Simulation summary

Calculations on Ca1 Cr1 Mo1 O4 (space group Pmmn) with r2SCAN+U yield a cell volume per atom of 12.6 A^3/atom. With r2SCAN, we obtain for Fe1 Hf1 Si3 (space group Cmmm) a volumetric mass density of 7.54 g/cm3, a ΔE vs. competing phases of 161 meV per atom, an atomization energy per atom of 5.36 eV/atom and a Fermi-level density of states of 0.35 per eV per atom. Calculations on Nb3 Se8 V1 (space group R3m) with r2SCAN+rVV10 yield a volumetric mass density of 6.01 g/cm3, a ΔE vs. competing phases of 8 meV per atom, an atomization energy per atom of 4.87 eV/atom and a Fermi-level density of states of 0.23 per eV per atom. With r2SCAN, we obtain for As5 Cu2 K1 Li1 Mn5 (space group P4/nmm) an incompressibility of 43 GPa. With r2SCAN, we obtain for a (10-2)-oriented surface of B1 Li1 O4 Si1 (space group Pc) a surface energy per unit area of 1.13 J m⁻². Calculations on Fe2P-type Mn2P (space group P-62m) with r2SCAN yield a formation energy from the elements of -0.54 eV/atom. With r2SCAN+rVV10, we obtain for Ag4 S3 Zn1 (space group Cc) a formation energy from the elements of -0.27 eV/atom. With r2SCAN+rVV10, we obtain for Ge1 O7 Ta2 (space group Pnna) a calculated direct band gap of 3.02 eV. Calculations on Au1 K1 Te1 (space group P63/mmc) with r2SCAN+rVV10 yield a formation energy from the elements of -0.73 eV/atom. Calculations on KNiAl2(PO4)3·2H2O (space group C2/c) with r2SCAN+U yield an incompressibility of 85 GPa. With r2SCAN, we obtain for a (001)-oriented surface of Fe3 Ni1 Y6 (space group Cm) a surface energy per unit area of 0.75 J m⁻². With HSE06, we obtain for tetragonal SrTcO3 a calculated direct band gap of 2.52 eV. With HSE06+D3, we obtain for Bi1 Co2 Ga1 O5 (space group Pca21) a cell volume per atom of 12.8 A^3/atom. With r2SCAN+U, we obtain for Ga1 Mo1 O3 (space group P63/mmc) a modulus of rigidity (G) of 79 GPa and a Young's modulus of 210 GPa. With r2SCAN, we obtain for Cu3 Ga1 Ge1 Mn3 (space group Amm2) a volumetric mass density of 7.72 g/cm3, a ΔE vs. competing phases of 99 meV per atom, an atomization energy per atom of 3.58 eV/atom and a Fermi-level density of states of 0.49 per eV per atom. With r2SCAN+rVV10, we obtain for I6 Na2 Te1 (space group Fddd) a net magnetization of 0.00 μB/atom. With r2SCAN+rVV10, we obtain for Au3 P2 Y1 (space group C2/m) a cell volume per atom of 22.1 A^3/atom. With r2SCAN+U, we obtain for Al1 In1 Ni2 O5 (space group P-1) a cell volume per atom of 10.6 A^3/atom. With PBEsol, we obtain for a (221)-oriented surface of Pd3 S4 Ti1 (space group Pm-3n) (remark: perhaps lowered by a distortion) a surface energy per unit area of 0.19 J m⁻². With r2SCAN, we obtain for Ca1 Ni1 Sc2 (space group P21/m) a formation energy from the elements of -0.23 eV/atom. With r2SCAN, we obtain for Ca3 O4 Sn1 (space group P-1) a cell volume per atom of 15.2 A^3/atom. With r2SCAN, we obtain for orthorhombic MnP (space group Pnma) a largest site-resolved magnetic moment of 2.25 Bohr magnetons, a magnetization of 0.00 T, an absolute value of the spin polarization at EF of 0.00 % and an energy gain of the FM state over the most stable alternative spin configuration of -26 meV per magnetic atom. In experiments on it, the ordered moment is 1.3 μB (for Mn) and the saturation moment per atom is 0.6 μB (B31, 2S per Mn from saturation magnetization). Calculations on As1 Fe1 In1 O5 Th2 (space group P21/m) with r2SCAN yield a largest site-resolved magnetic moment of 2.93 Bohr magnetons, a magnetization of 0.00 T, an absolute value of the spin polarization at EF of 0.00 % and an energy gain of the FM state over the most stable alternative spin configuration of -152 meV per magnetic atom. Calculations on Fe1 O5 Sc1 Ti1 (space group P21/c) with r2SCAN+U yield a cell volume per atom of 10.6 A^3/atom.